compound; symmetry; case; method; result; experimental value
LiRbTe; P4/nmm; -; DFT-r2SCAN; formation energy -1.3 eV per atom; -
HgK₂O₇P₂; C2/c; -; DFT-HSE06; computed band gap 4.3 eV; -
KO₁₀Pb₂Ta₃; P4/mmm; -; DFT-r2SCAN; electron effective mass 0.46 electron masses; -
PbNb2CF2; P-3m1; -; r²SCAN+rVV10; "share of sunlight that a flat surface absorbs 37 %; plasmonic quality −ε1/ε2 at 633 nm 0.50; reflectance at 633 nm 64 %"; -
AgAs₂CaFe; P2₁/c; -; DFT-r2SCAN; magnetic moment 0.0 μB per atom; -
ClOSc; Pmmn; temperature: 600, doping: 21; a constant relaxation time in r²SCAN with spin-orbit coupling; "Seebeck coefficient with 10²¹ electrons per cm³ at 600 K from the bands alone -183 μV/K; Seebeck coefficient with 10²¹ holes per cm³ at 600 K from the bands alone 220 μV/K"; -
Co₄Mg₃Si₄; I4̄3m; -; DFT-PBEsol; "density 4.38 g/cm³; states at Fermi level 0.42 per eV per atom"; -
K₄SSe; P4/mmm; gap: G0W0, wavelength: 589, thickness: 500; r²SCAN with independent particles and G0W0's gap, at long wavelengths; "long-wave refractive index by independent particles 1.69; long-wave birefringence by independent particles 0.001"; -
anti-Ruddlesden–Popper As₂Ba₄O; -; -; DFT-r2SCAN; "density-of-states mass of the electrons 0.34 mₑ; electron mass in the lightest direction 0.23 mₑ; electron mass in the heaviest direction 0.85 mₑ; electrons' distance to the next band at their edge 0.61 eV; density-of-states mass of the holes 1.03 mₑ; hole mass in the lightest direction 0.34 mₑ"; -
BiF₄Tl; P2₁/m; -; rev-vdW-DF2; "density 7.32 g/cm³; energy above competing phases 32 meV/atom"; -
C40 NbSi₂; P6₂22; -; r²SCAN+rVV10, from the optical spectrum; plasma energy of the free electrons 3.45 eV; plasma energy = 2.3 eV (Drude fit to optical constants)
rutile O₂Sn; -; -; DFT-HSE06; volume 12 Å³ per atom; volume = 11.92 Å³/atom (diffraction)